With PBE, we obtain for AgCoAl3 in R3m a density of 5.373 g/cm³, a lattice constant a of 2.839 Å and a mean distance from the Co site to its 12 nearest neighbours of 2.715 Å. With LDA, we obtain for SrHfRu<sub>2</sub>Si<sub>2</sub> in #99 (remark: doubtful: it includes the strain energy of another functional's geometry) a formation energy of -0.51 eV per atom. Calculations on anatase-type zirconium dioxide with PBEsol yield a transverse speed of sound in a polycrystal of 2.800 km/s and an elastic Debye temperature of 389.7 K. Experimentally, ZrO2 (phase not stated) has a transverse speed of sound of 3660 m/s (ceramic, sample density 5.70 g/cm3). Calculations on GeSi<sub>2</sub>O<sub>6</sub> in #21 (+3% uniaxial strain along [001], other dimensions held) with PBEsol yield an energy relative to the unstrained cell of 6.583 meV/atom and a uniaxial stress, positive in tension of 4.940 GPa. Calculations on In<sub>2</sub>PAs in #156 (-0.5% uniaxial strain along [0001]) with LDA yield a volume of 26.2 Å³ per atom. With SevenNet-l3i5 (machine-learned potential), we obtain for NiSi2 in Fm-3m a longitudinal speed of sound in a polycrystal of 6.120 km/s, a transverse speed of sound in a polycrystal of 1.900 km/s and an elastic Debye temperature of 271.5 K. With LDA, we obtain for lanthanum scandate (LaScO<sub>3</sub>) in #156 an electron effective mass of 1.01 electron masses. With PBE, we obtain for lithium iodide (LiI) in #186 an elastic constant C33 of 23.29 GPa, an elastic constant C44 of 4.82 GPa, a Poisson's ratio (Hill average) of 0.339, a longitudinal speed of sound in a polycrystal of 2.551 km/s, a transverse speed of sound in a polycrystal of 1.260 km/s and an elastic Debye temperature of 130.7 K. Measurements on LiI (Fm-3m) find a transverse speed of sound of 1.608 km/s (isotropic speed). Measurements on LiI (NaCl structure, Fm-3m) find a longitudinal speed of sound of 2.844 km/s (polycrystal, derived from elastic constants and density, VRH average). Measurements on LiI (rock salt, Fm-3m) find a Poisson's ratio of 0.261 (single crystal, 295 K, Hill average of single-crystal constants, ultrasonic pulse). Measurements on LiI (rocksalt, Fm-3m) find a Debye temperature of 178 K (from elastic constants, low-temperature limit). With rev-vdW-DF2, we obtain for HfSSe in P3m1 a formation energy of -1.54 eV per atom. Calculations on GeFe<sub>2</sub>O<sub>4</sub> in #227 with PBE yield a volume of 10.8 Å³ per atom. In the lab, GeFe2O4 (Fd-3m) shows a volume of 10.63 Å³/atom (diffraction). With HSE06, we obtain for Mn<sub>2</sub>BiI in #156 a magnetic moment of 0.00 μB per atom. With rev-vdW-DF2, we obtain for LiPdAl2 in Fm-3m (at 5 GPa) a density of states within about 0.2 eV of the Fermi level of 0.221 states/eV per atom, a mean Fermi velocity of 10.76 10⁵ m/s, a shear modulus (Hill average) of 63.78 GPa, a Young's modulus (Hill average) of 164.4 GPa, an elastic constant C11 of 167.3 GPa and an elastic constant C12 of 110.7 GPa. Calculations on InB<sub>2</sub>Sb<sub>3</sub> in #156 (at 1.5 GPa) with rSCAN yield a density of states within about 0.2 eV of the Fermi level of 0.367 states/eV per atom. Calculations on V<sub>2</sub>WMo<sub>2</sub>C<sub>5</sub> in #166 with rev-vdW-DF2 yield a volume of 9.9 Å³ per atom. Calculations on zirconium titanate (ZrTiO<sub>4</sub>) in #65 (+3.6% biaxial strain in the (001) plane) with LDA yield a volume of 11.9 Å³ per atom. Calculations on wurtzite zinc oxide in #186 with PBE+SOC yield a volume of 12.3 Å³ per atom. Experiment gives it a volume of 11.80 Å³/atom (diffraction). Calculations on SrLa<sub>2</sub>FeO<sub>6</sub> in #148 with PBEsol yield a largest spin moment on one atom of 1.744 μB. With PBEsol, we obtain for SrYCo<sub>4</sub>C<sub>4</sub> in #22 (-2% biaxial strain in the (001) plane) a longest distance from C to its first shell of neighbours of 1.959 Å and a strain normal to the (001) plane of 2.164 %. With PET-OMat-S (machine-learned potential), we obtain for MnFe2Ni9 in Cmmm (+3% biaxial strain in the (100) plane) a volume of 11.6 Å³ per atom. Calculations on In2Al5BN8 in P3m1 with HSE06@PBE yield a computed smallest direct gap of 2.063 eV. Calculations on cesium monoantimonide (CsSb) in #216 with PET-OMat-S (machine-learned potential) yield a volume of 89.3 Å³ per atom. When CsSb (P212121) is measured, the volume is 46.16 Å³/atom (diffraction). Calculations on LaYAl<sub>2</sub>O<sub>6</sub> in #155 with PBEsol yield a volume of 10.5 Å³ per atom. With PBEsol, we obtain for cubic SRO a density of states within about 0.2 eV of the Fermi level of 0.567 states/eV per atom, a spin polarisation near the Fermi level of 7.15 %, a largest spin moment on one atom of 0.796 μB and an energy relative to the Imma structure of 32.17 meV/atom. Experimentally, SrRuO3 (perovskite, Pnma) has an ordered moment of 1.4 μB (for Ru, neutron diffraction). With PET-OMat-S+D3(BJ) (machine-learned potential), we obtain for Cu<sub>2</sub>GaAlTe<sub>4</sub> in #82 a formation energy of -0.23 eV per atom.